Simulation summary

In the lab, C (Fd-3m) shows a volume of 5.67 Å³/atom (diffraction). According to DFT-r2SCAN, C in P43212 has a volume of 5.6 Å³/atom.

At the PET-OMat-S (machine-learned potential) level, YFeSi in Pnma, orthorhombic shows a volume of 16.7 Å³/atom.

At the DFT-HSE06 level, HfPdNiGa in F-43m, cubic shows a volume of 15.1 Å³/atom.

According to mBEEF, GaSb in P2/m has a volume of 22.6 Å³/atom.

In the lab, TiAl2 (Cmmm) at ambient pressure shows a volume of 16.09 Å³/atom (diffraction). According to CHGNet 0.3.0 (machine-learned potential), TiAl2 in Cmmm, orthorhombic (under 3 GPa) has a volume of 15.5 Å³/atom.

In experiments on unstrained Al4SiC4 (P63mc), the volume is 11.20 Å³/atom (298 K, diffraction). According to DFT-HSE06, Al4SiC4 in P63mc, hexagonal (uniaxial strain ∥ [0001]: +2%) has a volume of 11.3 Å³/atom.

At the DFT-PBEsol level, Ta5Mo in Cmmm, orthorhombic (under 16 GPa) shows a volume of 16.2 Å³/atom.

Experimentally, Pb2SiO4 (C2) has a volume of 16.01 Å³/atom (diffraction). At the DFT-PBEsol level, dilead silicate (Pb2SiO4) in Pnma, orthorhombic shows a volume of 15.0 Å³/atom.

As measured, unstrained Si3N4 (P63/m) has a volume of 10.39 Å³/atom (200 K, diffraction). According to MACE-MPA-0+D3(BJ) (machine-learned potential), willemite-II trisilicon tetranitride (+1.5% equibiaxial strain in (001)) has a volume of 9.7 Å³/atom.

According to DFT-HSE06, V3Ta2Al in P4/mmm, tetragonal has a volume of 15.2 Å³/atom.

According to EAM (force field), CoNiFeCu in Pmm2, orthorhombic (+3% equibiaxial strain in (001)) has a volume of 11.8 Å³/atom.

When unstrained HfB2 (P6/mmm) is measured, the volume is 9.90 Å³/atom (diffraction). According to DFT-PBEsol, AlB2-type HfB2 in P6/mmm (+1% uniaxial strain along [1-100]) has a volume of 9.8 Å³/atom.

According to DFT-r2SCAN, spinel CdAl2O4 in Fd-3m (at 4 GPa) has a volume of 10.3 Å³/atom.

As measured, C9H3Cl2NO2S (C2/c) at ambient pressure has a volume of 13.11 Å³/atom (120 K, diffraction). At the r2SCAN+D3(BJ) level, C9H3Cl2NO2S in C2/c, monoclinic (under 4.5 GPa) shows a volume of 10.7 Å³/atom.

At the DFT-r2SCAN level, Mn3WO8 in P2 (remark: not the ground state) shows a volume of 10.2 Å³/atom.

At the DFT-PBEsol level, FrLiHgS2 in I-4m2 shows a volume of 25.5 Å³/atom.